With PET-OMat-S (machine-learned potential), we obtain for GdCuSb [P6₃/mmc] a mean atomic volume of 23 Å3/atom.
With PBE, we obtain for cubic CuTi₂S₄ (+1% biaxial strain in the (001) plane) a mean atomic volume of 18 Å3/atom. In the lab, unstrained CuTi2S4 (Fd-3m) shows a volume of 17.89 Å³/atom (293 K, diffraction).
Calculations on Ca4SeTe3 [P-4m2] with PET-OMAD-S (machine-learned potential) yield a mean atomic volume of 36 Å3/atom.
With PET-MAD-S 1.6+D3(BJ) (machine-learned potential), we obtain for Al₂ScInN₄ [R3m] a mean atomic volume of 10 Å3/atom.